| crystal | symmetry | system | expt. | theory | remark | result |
|---|---|---|---|---|---|---|
| CdO (cadmium oxide) | P6₃/mmc, #194 | - | CdO (Fm-3m): density = 8.15 g/cm³ (293 K, crystalline) | PBEsol | - | density ρ 8.053 g cm⁻³; mean nearest-neighbour distance 2.369 angstrom; a-axis lattice constant 3.265 angstrom; c 5.738 angstrom; average nearest-neighbor distance at the 6-coordinate O site 2.369 angstrom |
| Pd₃GaBiS₂ (palladium gallium bismuth sulfide) | R-3m, #166 | - | - | PBE | - | average volume per atom 19.4 A^3/atom |
| TlAlO₂ (thallium aluminum oxide) | Fd-3m, #227 | - | TlAlO2 (R-3m): volume = 14.90 Å³/atom (diffraction) | PBE | - | average volume per atom 16.5 A^3/atom |
| intermetallic ZrW₂Mo | P2/m, #10 | pressure: 10 GPa | - | PBEsol | - | mean density of states in a window of roughly ±0.2 eV centred on E_F 0.720 states/eV per atom; ⟨v_F⟩ 5.331 10⁵ m/s |
| L12 TiZn₃ | Pm-3m, #221 | - | - | LDA | - | elastic modulus C44 89.58 GPa; isotropic Poisson ratio (VRH) 0.317; longitudinal wave velocity of the polycrystalline aggregate 5.230 km/s; polycrystalline shear wave velocity 2.710 km/s; Debye characteristic temperature from elastic data 376.0 K |
| hcp Co | P63/mmc | started as hcp | saturation moment per atom = 1.7 μB (hcp) | PBE | - | magnetic moment 1.57 Bohr magnetons per atom |
| H₁₂CuSiN₂O₆ | P-1, #2 | - | - | r2SCAN | - | electron effective mass m* 3.62 m0 |
| BiFe₂SbO₆ | Cm, #8 | biaxially strained by +1% in the (100) plane | - | PBE | - | average volume per atom 14.7 A^3/atom |
| PbGe₅C₂ | P3m1, #156 | pressure: 1.5 GPa | - | LDA | - | calculated band-gap energy 0.00 eV |
| CuSnO2 | - | sheet, +2.4% biaxial strain in its plane | - | r2SCAN | - | calculated band-gap energy 0.00 eV |
| NbMo₃S₈ (niobium molybdenum sulfide) | Pmm2, #25 | biaxially strained by +1.2% in the (010) plane | - | GFN1-xTB (tight binding) | doubtful: it relaxed to a cell whose proportions differ from the given one's by over 8% | mean density of states in a window of roughly ±0.4 eV centred on E_F 0.323 states/eV per atom; total energy per atom referenced to zero strain 2.934 meV atom⁻¹; direction-averaged in-plane stress σ_ip (positive for tension) 2.005 GPa |
| Tl2ClBr | P4mm | on the lattice of Cs2ClBr | - | HSEsol | - | calculated band-gap energy 3.19 eV |